Simulation summary

According to MACE-MPA-0 (machine-learned potential), Va_In^0 in CuInSn2O6 [R3] (relative to the pure elements, supercell of 40 atoms) has a formation enthalpy of 2.77 eV.

At the PET-OMat-S (machine-learned potential) level, CrFeNiCu [P4mm] shows a ΔHf of 0.13 eV atom⁻¹.

According to PBE0, As_i^0 in GaAl3As2SbP [Pm] (32 atoms per supercell) (remark: doubtful) has a net spin magnetic moment per cell of 0.000 μ_B and a largest atomic spin magnetic moment of 0.000 μ_B.

According to DFT (PBEsol), a (100)-oriented Co4Pt2Ni surface [C2/m] (film 12.7 angstroms in thickness) has a net magnetic moment μ of 1.22 μ_B/atom.

At the DFT (PBEsol) level, a (11-20)-oriented MoCoNiSi3 surface [R3m] (film 7.5 angstroms in thickness) shows an electronic DOS in a window of about ±0.2 eV centered on the Fermi energy of 0.638 states/eV per atom.

At the DFT (PBE) level, Cl substituting for Se in PdSe2 [Pa-3] (6.25% Cl) shows an electronic DOS in a window of about ±0.4 eV centered on the Fermi energy of 0.561 states/eV per atom.

At the DFT-LDA level, Zn_Li (site 1 of 3) in Li2MgSi [P-43m] (substituted fraction x = 1/16) shows a computed energy gap between occupied and unoccupied states of 0.000 eV.

At the PBE+D3(BJ) level, chalcopyrite MgSiN2 [I-42d] shows a computed lowest direct bandgap of 3.700 eV. Experiment gives MgSiN2 (Pna21) a smallest direct gap of 6.35 eV (film, optical transmittance).

At the hybrid DFT (HSE06) level, an ultrathin sheet of Hf2TiSnS8 [P2/m] (layer number N = 1) shows a computed lowest direct bandgap of 1.524 eV.

According to DFT (PBE), Va_Nb^0 in HfNbCN [P3m1] (36 atoms per supercell) has an electronic DOS in a window of about ±0.4 eV centered on the Fermi energy of 0.236 states/eV per atom.

According to SevenNet-l3i5 (machine-learned potential), HfWC [P3m1] has a ΔHf of -0.40 eV atom⁻¹.

According to DFT (PBEsol), AlCu [P4/mmm] has a unit cell dimension a of 2.785 angstrom, a c-axis lattice parameter of 3.348 angstrom, a density of 5.789 g/cm³, a ⟨dNN⟩ of 2.585 angstrom and a closest atom–atom distance of 2.585 angstrom. Experiment gives AlCu (η, C2/m) a density of 5.31 g/cm³.